pyrite-type SiP2: calculated and measured properties

Lattice constant a
- calculated, vdW-DF-cx: 5.715 Å
- calculated, r2SCAN0: 5.688 Å
- calculated, vdW-DF3-opt2: 5.732 Å
- calculated, LAK: 5.743 Å
- calculated, PBEsol: 5.693 Å
- calculated, optB86b-vdW: 5.736 Å
- calculated, r2SCAN: 5.724 Å
- calculated, LDA: 5.664 Å
- calculated, optB88-vdW: 5.774 Å
- calculated, PBE: 5.743 Å
- calculated, PBE0: 5.689 Å
- calculated, HSE06: 5.689 Å
- calculated, vdW-DF2: 5.925 Å
- calculated, revPBE: 5.766 Å
- experiment: 5.691 Å (diffraction)
- experiment: 5.707 Å (298 K, diffraction)
- experiment: 5.704 Å (cubic pyrite-type, powder X-ray diffraction)
- experiment: 5.705 Å (pyrite)

Highest zone-center phonon (calculated without LO-TO splitting)
- calculated, PBEsol: 474.9 cm⁻¹
- calculated, r2SCAN: 489 cm⁻¹
- experiment: 485 cm⁻¹ (Raman scattering)

Volume
- calculated, LDA: 15.14 Å³/atom
- calculated, r2SCAN+D3: 15.37 Å³/atom
- calculated, revPBE+D3: 14.78 Å³/atom
- calculated, HSEsol: 15.14 Å³/atom
- calculated, SevenNet-0 (machine-learned potential): 15.76 Å³/atom
- calculated, OFR2: 15.61 Å³/atom
- calculated, PBE0: 15.34 Å³/atom
- calculated, HSE06: 15.37 Å³/atom
- calculated, PBEsol: 15.38 Å³/atom
- calculated, optB88-vdW: 16.04 Å³/atom
- calculated, r2SCAN+D3(BJ)-ATM+SOC: 15.44 Å³/atom
- calculated, PBE: 15.79 Å³/atom
- calculated, rVV10: 16.29 Å³/atom
- calculated, BEEF-vdW: 15.74 Å³/atom
- experiment: 15.28 Å³/atom (diffraction)